trigonal GdSiBr [P-3m1]; r2SCAN+rVV10; volume: 24.9 Å³ per atom
tetragonal Ba-Pd-Pt-Sn compound Ba2Pd3PtSn4 [P-4m2]; r²SCAN; volume: 24.5 Å³ per atom
tetragonal Zr2RuIr3Si4 (zirconium ruthenium iridium silicide) [P-4m2]; r²SCAN; volume: 15.7 Å³ per atom
monoclinic BiP2O7 [P21]; r²SCAN; volume: 15.2 Å³ per atom
Mg4Au3Zn [P4/mmm]; r²SCAN; volume: 17.4 Å³ per atom
tetragonal Rb2TiMoN4 (rubidium titanium molybdenum nitride) [I-4]; r²SCAN; volume: 18.5 Å³ per atom
tetragonal ZrSr2O2S2 [I4/mmm]; r²SCAN; volume: 19.4 Å³ per atom
orthorhombic LaV2O9I [Pbcm]; r²SCAN; volume: 14.6 Å³ per atom; vs measured: volume = 14.53 Å³/atom (293 K, diffraction)
monoclinic Na3YNp2S6 (sodium yttrium neptunium sulfide) [C2/m]; r²SCAN; volume: 23.6 Å³ per atom
tetragonal Sr-Y-Ir compound SrY2Ir2 [I4/mmm]; r²SCAN; volume: 25.7 Å³ per atom
triclinic C10H11N3O5 [P-1]; r2SCAN+rVV10; volume: 9.0 Å³ per atom
SnIr3Te5 [P2/m]; r²SCAN; volume: 23.8 Å³ per atom
triclinic AcAgSe2O8 [P-1]; r²SCAN; volume: 14.6 Å³ per atom
monoclinic Cs3RbPu2Br9 (cesium rubidium plutonium bromide) [C2/m]; r2SCAN+U; volume: 45.0 Å³ per atom
triclinic Co-Pd-Pt compound Co2Pd2Pt5 [P-1]; r²SCAN; volume: 14.5 Å³ per atom
MnV3(PO4)4 [Pm]; r2SCAN+U; volume: 11.6 Å³ per atom